According to r2SCAN+rVV10+SOC, AlHg2KS4 (space group I222) (under 1 GPa pressure) has a mean atomic volume of 24.2 Å³ per atom.
According to DFT-LDA, SrPb2Bi (space group P4/mmm) has a mean atomic volume of 29.4 Å³ per atom.
At the HISS level, Cu2S3Sc2Te (space group C2) shows a mean atomic volume of 19.9 Å³ per atom.
According to r2SCAN meta-GGA, Co3HfIn3Zn3Zr2 (space group Imm2) has a mean atomic volume of 16.0 Å³ per atom.
At the MACE-MPA-0 (machine-learned potential) level, Mo3Nb2Ti (space group Cmm2) (ε_biax = +2.4% in the (100) plane) shows a mean atomic volume of 17.3 Å³ per atom.
At the MACE-MPA-0 (machine-learned potential) level, Pt3Ta2 (space group Fmmm) shows a mean atomic volume of 16.3 Å³ per atom.
When unstrained AgO3Ta (R3c) is measured, the volume is 12.10 Å³/atom (diffraction). At the DFT (PBEsol) level, AgO3Ta (space group C2/m) (ε_biax = -1.6% in the (010) plane) shows a mean atomic volume of 14.2 Å³ per atom.
Measurements on BaFeO3 (R3m) find a volume of 13.08 Å³/atom (293 K, diffraction). According to DFT-LDA, cubic BaFeO3 (space group Pm-3m) has a mean atomic volume of 11.4 Å³ per atom.
According to HSE06 hybrid DFT, Rb2PdF3Br (space group Amm2) has a mean atomic volume of 23.8 Å³ per atom.
According to r2SCAN meta-GGA, Al4GaN5 (space group Immm) (ε_biax = -2.4% in the (001) plane) has a mean atomic volume of 8.1 Å³ per atom.
At the r2SCAN meta-GGA level, TeS (space group P1) (-1% biaxial strain in the (001) plane) (remark: doubtful: it relaxed to a cell whose proportions differ from the given one's by over 8%) shows a mean atomic volume of 30.4 Å³ per atom.
According to HISS, Ag2CuAsTe4 (space group I-4) (+1% biaxial strain in the (110) plane) has a mean atomic volume of 30.0 Å³ per atom.
According to HSE06 hybrid DFT, Lu2NiRh (space group P4/mmm) has a mean atomic volume of 18.4 Å³ per atom.
According to r2SCAN+D3(BJ)-ATM, Au2MgScSi2 (space group P-6m2) has a mean atomic volume of 17.3 Å³ per atom.
According to HSE06 hybrid DFT, Ga2Ru (space group Fddd) (under 3 GPa pressure) has a mean atomic volume of 13.7 Å³ per atom.
Experiment gives unstrained O2V (P42/mnm) a volume of 9.77 Å³/atom (diffraction). At the DFT (PBEsol) level, rutile O2V (ε_biax = -0.75% in the (110) plane) shows a mean atomic volume of 9.5 Å³ per atom.
At the optB88-vdW level, CsH2Rb (space group R3m) shows a mean atomic volume of 29.1 Å³ per atom.
According to optB88-vdW, PbSiSn (space group P3m1) has a mean atomic volume of 32.9 Å³ per atom.
At the r2SCAN meta-GGA level, C5MoSi3Ti (space group P3m1) (ε_biax = -1% in the (0001) plane) shows a mean atomic volume of 11.2 Å³ per atom.
According to r2SCAN meta-GGA, Au2CuNiSn2 (space group Immm) (under 8 GPa pressure) has a mean atomic volume of 16.6 Å³ per atom.
According to HSE06 hybrid DFT, CoRuSc2 (space group P4/mmm) has a mean atomic volume of 15.6 Å³ per atom.
According to GFN1-xTB (tight binding), Ge4SiSn3 (space group Cm) (+3% axial strain in the [001] direction) has a mean atomic volume of 27.1 Å³ per atom.
At the DFT-LDA level, H4Sn (space group C2/c) (under 3 GPa pressure) (remark: doubtful: it relaxed to a cell whose proportions differ from the given one's by over 8%) shows a mean atomic volume of 10.2 Å³ per atom.
At the DFT (PBEsol) level, AlGa3P4 (space group P-43m) shows a mean atomic volume of 20.2 Å³ per atom.